r2SCAN+rVV10 gives LiCsS (P4/nmm) a gap slope with pressure of -103 meV/GPa, a computed gap slope with log volume of 2.67 eV, a computed least direct gap slope with log volume of 2.67 eV and a hydrostatic bulk modulus of 26.0 GPa.

r2SCAN meta-GGA predicts that MnBi2S4 (C2/m) has a gap slope with pressure of -64.0 meV/GPa, a computed gap slope with log volume of 2.01 eV, a log moment slope with log volume of 0.07 and a hydrostatic bulk modulus of 31.4 GPa.

r2SCAN meta-GGA gives tetragonal MoMgSr2O6 a gap slope with pressure of 10.0 meV/GPa, a computed gap slope with log volume of -1.43 eV, a computed least direct gap slope with log volume of -1.44 eV and a hydrostatic bulk modulus of 143 GPa.

r2SCAN meta-GGA predicts that CuBaO2 (Cmcm) has a gap slope with pressure of 1.5 meV/GPa, a computed gap slope with log volume of -0.13 eV, a computed least direct gap slope with log volume of -0.20 eV, a log moment slope with log volume of -0.10 and a hydrostatic bulk modulus of 83.5 GPa. Measurements on CuBaO2 (Im-3m) find a bulk modulus of 114 GPa.

r2SCAN+rVV10 predicts that ZrP2S8 (P-4n2) has a gap slope with pressure of -177 meV/GPa, a computed gap slope with log volume of 2.78 eV, a computed least direct gap slope with log volume of 2.78 eV and a hydrostatic bulk modulus of 15.7 GPa.

r2SCAN+U+rVV10 predicts that Cr(NH3)2HP2O7·3H2O (P-1) has a gap slope with pressure of 77.1 meV/GPa, a computed gap slope with log volume of -1.86 eV, a computed least direct gap slope with log volume of -1.84 eV, a log moment slope with log volume of 0.00 and a hydrostatic bulk modulus of 24.1 GPa.

r2SCAN+rVV10 predicts that LiNaB2N2H10 (P-1) has a gap slope with pressure of 63.2 meV/GPa, a computed gap slope with log volume of -0.97 eV and a hydrostatic bulk modulus of 15.3 GPa.

r2SCAN+rVV10 gives VS2 (Fmm2) a gap slope with pressure of -101 meV/GPa, a computed gap slope with log volume of 3.32 eV, a computed least direct gap slope with log volume of -0.66 eV, a log moment slope with log volume of 0.38 and a hydrostatic bulk modulus of 33.0 GPa.

r2SCAN meta-GGA gives RhTl2NaF6 (Fm-3m) a gap slope with pressure of 22.2 meV/GPa, a computed gap slope with log volume of -1.16 eV, a computed least direct gap slope with log volume of -1.06 eV and a hydrostatic bulk modulus of 52.3 GPa.

r2SCAN+U predicts that CoMgP4O12 (C2/c) has a gap slope with pressure of -20.9 meV/GPa, a computed gap slope with log volume of 1.40 eV, a computed least direct gap slope with log volume of 1.40 eV, a log moment slope with log volume of 0.00 and a hydrostatic bulk modulus of 67.0 GPa.

r2SCAN+rVV10 gives Sn2P2Se6 (P21/c) a gap slope with pressure of -138 meV/GPa, a computed gap slope with log volume of 3.41 eV, a computed least direct gap slope with log volume of 3.38 eV and a hydrostatic bulk modulus of 24.7 GPa.

r2SCAN+rVV10 gives VS3 (P21/m) a gap slope with pressure of -40.7 meV/GPa, a computed gap slope with log volume of 1.58 eV, a computed least direct gap slope with log volume of 0.87 eV, a log moment slope with log volume of 0.54 and a hydrostatic bulk modulus of 38.9 GPa.

r2SCAN meta-GGA predicts that PrNaP2S6 (P21/c) (remark: 4f levels left out) has a gap slope with pressure of -14.9 meV/GPa, a computed gap slope with log volume of 0.42 eV, a computed least direct gap slope with log volume of 0.46 eV and a hydrostatic bulk modulus of 28.2 GPa.

r2SCAN+U gives FeLiF4 (C2/c) a gap slope with pressure of -13.9 meV/GPa, a computed gap slope with log volume of 0.51 eV, a computed least direct gap slope with log volume of 0.51 eV, a log moment slope with log volume of -0.01 and a hydrostatic bulk modulus of 36.9 GPa.

r2SCAN meta-GGA gives ScAuBaSe2S (Cmcm) a gap slope with pressure of -21.8 meV/GPa, a computed gap slope with log volume of 1.25 eV, a computed least direct gap slope with log volume of 1.01 eV and a hydrostatic bulk modulus of 57.5 GPa.

r2SCAN meta-GGA gives Li5AlO4 (Pbca) a gap slope with pressure of 63.5 meV/GPa, a computed gap slope with log volume of -5.63 eV, a computed least direct gap slope with log volume of -5.75 eV and a hydrostatic bulk modulus of 88.7 GPa.

r2SCAN meta-GGA gives GaCuSiSe4 (I-4) a gap slope with pressure of 86.4 meV/GPa, a computed gap slope with log volume of -3.88 eV, a computed least direct gap slope with log volume of -3.88 eV and a hydrostatic bulk modulus of 44.9 GPa.

r2SCAN+rVV10 predicts that SnSrGe2S6 (C2/c) has a gap slope with pressure of -102 meV/GPa, a computed gap slope with log volume of 3.38 eV, a computed least direct gap slope with log volume of 3.68 eV and a hydrostatic bulk modulus of 33.0 GPa.

r2SCAN meta-GGA gives AlLiSe2 (Pna21) a gap slope with pressure of 95.5 meV/GPa, a computed gap slope with log volume of -3.80 eV, a computed least direct gap slope with log volume of -3.80 eV and a hydrostatic bulk modulus of 39.8 GPa.

r2SCAN meta-GGA gives alpha′-Ga2S3 (Cc) a gap slope with pressure of 58.4 meV/GPa, a computed gap slope with log volume of -2.27 eV, a computed least direct gap slope with log volume of -2.27 eV and a hydrostatic bulk modulus of 38.8 GPa. Experiment gives Ga2S3 (Cc) a bulk modulus of 49 GPa (powder, high-pressure X-ray diffraction data of Lai et al.).

r2SCAN meta-GGA predicts that LiRbSO4 (P21/c) has a gap slope with pressure of 153 meV/GPa, a computed gap slope with log volume of -5.22 eV, a computed least direct gap slope with log volume of -5.08 eV and a hydrostatic bulk modulus of 34.2 GPa.

r2SCAN meta-GGA gives Ba2BiScO6 (Fm-3m) a gap slope with pressure of 55.7 meV/GPa, a computed gap slope with log volume of -7.68 eV, a computed least direct gap slope with log volume of -7.73 eV and a hydrostatic bulk modulus of 138 GPa.

r2SCAN+U gives Cr2SrBa2O8 (P1) a gap slope with pressure of -4.5 meV/GPa, a computed gap slope with log volume of 0.36 eV, a computed least direct gap slope with log volume of 0.20 eV, a log moment slope with log volume of 0.14 and a hydrostatic bulk modulus of 78.7 GPa.

r2SCAN+U gives CrGaCoO4 (P4122) a gap slope with pressure of 16.0 meV/GPa, a computed gap slope with log volume of -3.34 eV, a computed least direct gap slope with log volume of -3.36 eV, a log moment slope with log volume of 0.14 and a hydrostatic bulk modulus of 209 GPa.